Computed values

When the (010) surface of AgTlSe (Pnma) (9.4 Å film) is calculated with PBE, the surface formation energy is 0.17 J m⁻².
When the (001) surface of Na2CdSnS4 (I-42m) (9.9 Å film) is calculated with PBEsol, the calculated bandgap energy is 0.43 eV.
We ran PBE on tetragonal RuNiSi$_{4}$ (#123) (remark: without LO-TO splitting) and found that its highest Γ-point phonon frequency is 382 cm-1.
We ran r²SCAN on Zr3C2N (P6322) and found that its electronic density of states near the Fermi level (within about 0.4 eV) is 0.281 states/eV per atom.
We ran PBEsol on a Mo$_{Re}$ center in hexagonal ReB$_{2}$ (25% Mo substitution) and found that its electronic density of states near the Fermi level (within about 0.4 eV) is 0.266 states/eV per atom.
When cubic ordered Si$_{0.75}$Ge$_{0.25}$C (#221) is calculated with PBE, the calculated bandgap energy is 0.00 eV.
When the monoclinic ZnSnO$_{3}$(100) surface (#12) (19.0 Å thick) is calculated with HSE06@PBE, the ionisation energy is 7.61 eV.
When wurtzite GeC (P63mc) is calculated with HSE06@PBE, the calculated bandgap energy is 3.23 eV.
When a two-dimensional (2D) nanosheet of monoclinic HfTaPtSe$_{6}$ (#8) (2-layer) is calculated with PBE+D3(BJ), the energy of cleavage is 0.51 J m⁻².
We ran PBEsol on a V$_{Te}^{0}$ center (next to 2 Bi and 1 In) in a sheet of Bi$_{2}$InSbTe$_{6}$ (20-atom simulation cell) (remark: doubtful) and found that its EA is 4.69 eV.
When a Br$_{Te}$ center (site 1 of 2) in a sheet of MoSeTe (12.5% Br substitution) is calculated with r²SCAN (remark: doubtful), the E$_{vac}$ − E$_{F}$ is 4.97 eV.
When the monoclinic ordered Hf$_{0.5}$Zr$_{0.5}$O$_{2}$(100) surface (#4) (10.1 Å thick) is calculated with PBEsol, the calculated E$_{g}$ (direct) is 3.448 eV.
When the orthorhombic Ni$_{3}$Sn(100) surface (#59) (8.4 Å thick) is calculated with PBE, the calculated bandgap energy is 0.00 eV. When bulk Ni3Sn (P63/mmc) is measured, the band gap is 0 eV (a metal, no gap).
We ran r²SCAN on the trigonal MoGeC$_{2}$(11$\bar{2}$0) surface (#156) (8.0 Å thick) and found that its electronic density of states near the Fermi level (within about 0.2 eV) is 0.290 states/eV per atom.
When rhombohedral WSeTe (#160) is calculated with B3LYP, the calculated E$_{g}$ (direct) is 2.343 eV.
We ran vdW-DF2 on PtPdAuIn (Pmm2) (remark: doubtful: it relaxed to a cell whose proportions differ from the given one's by over 8%) and found that its electronic density of states near the Fermi level (within about 0.2 eV) is 0.346 states/eV per atom and its ⟨v$_{F}$⟩ is 7.485 10⁵ m/s.
When a Ti$_{Hf}$ center in monoclinic HfSnS$_{2}$Se$_{2}$ (#6) (on 1 of 4 sublattice sites) is calculated with PBE+D3(BJ), the lattice constant a is 5.944 angstrom, the unit cell dimension b is 3.645 angstrom, the c lattice constant is 6.510 angstrom, the average bond length at the dopant site (6 nearest neighbors) is 2.530 angstrom and the relative change in volume per atom is -1.664 %.
We ran PBE on an Al$_{Si}$ center in cubic HfSiO$_{4}$ (#216) (on 1 of 4 sublattice sites) and found that its net magnetic moment of the simulation cell (spin only) is 1 Bohr magnetons and its maximum spin magnetic moment on a single atom is 0.157 Bohr magnetons.
When a neutral Al vacancy (site 3 of 5) in NbWAl10 (P312) (36-atom cell) is calculated with PBE (remark: doubtful: the average over energy may be far from the value at the Fermi level itself, and can even change the other way), the electronic density of states near the Fermi level (within about 0.4 eV) is 0.339 states/eV per atom.
When the orthorhombic TiGeSi(100) surface (#43) (6.2 Å thick) is calculated with LDA, the E$_{vac}$ − E$_{F}$ is 4.09 eV.
We ran r²SCAN on trigonal ordered SrBrCl$_{0.5}$I$_{0.5}$ (#156) and found that its cell volume per atom is 46.9 Å3/atom.
When Li4AsP3Se8 (Cm) is calculated with r²SCAN, the cell volume per atom is 22.0 Å3/atom.
When a two-dimensional (2D) nanosheet of monoclinic SnPtS$_{2}$Se$_{2}$ (#6) (layer number N = 1) is calculated with r2SCAN+rVV10 (remark: doubtful), the ionisation energy is 5.71 eV.
When the orthorhombic InGaAlP$_{3}$(010) surface (#44) (6.0 Å thick) is calculated with PBE, the ionisation energy is 5.33 eV.
When rhombohedral ordered Ga$_{0.6}$Al$_{0.4}$P$_{0.8}$As$_{0.2}$ (#160) is calculated with BLYP, the calculated E$_{g}$ (direct) is 1.385 eV.
When tetragonal CsGa$_{3}$ (#119) is calculated with PET-OMat-S (machine-learned potential), the ΔH$_{f}$ is -0.16 eV per atom.
When the (001) surface of B20 MnSi (P213) (9.0 Å film) is calculated with PBEsol, the E$_{vac}$ − E$_{F}$ is 4.36 eV.
We ran PBEsol on the (010) surface of ScAl2In3N6 (C2/m) (9.4 Å film) and found that its mean distance to the closest neighbouring atom is 2.044 angstrom, its separation of the film's two opposite outermost atomic planes is 8.180 angstrom and its shortest interatomic distance is 1.940 angstrom.
We ran PBE on orthorhombic MoGeSi (#65) and found that its lattice constant a is 4.640 angstrom, its unit cell dimension b is 8.075 angstrom, its c lattice constant is 4.636 angstrom, its ρ is 7.520 g/cm^3, its mean distance to the closest neighbouring atom is 2.641 angstrom and its shortest interatomic distance is 2.592 angstrom.
We ran PBE on the rhombohedral ordered AlP$_{0.75}$As$_{0.25}$(11$\bar{2}$0) surface (#160) (7.9 Å thick) and found that its surface formation energy is 0.82 J m⁻².
When the trigonal Mg$_{3}$Li$_{2}$Au(10$\bar{1}$0) surface (#164) (4.0 Å thick) is calculated with PBE, the electronic density of states near the Fermi level (within about 0.2 eV) is 0.434 states/eV per atom.
We ran r²SCAN on the δ-WN(11$\bar{2}$0) surface (7.2 Å thick) and found that its E$_{vac}$ − E$_{F}$ is 4.54 eV. Measurements on WN (phase not stated) find a work function of 5 eV (capacitor top electrode material).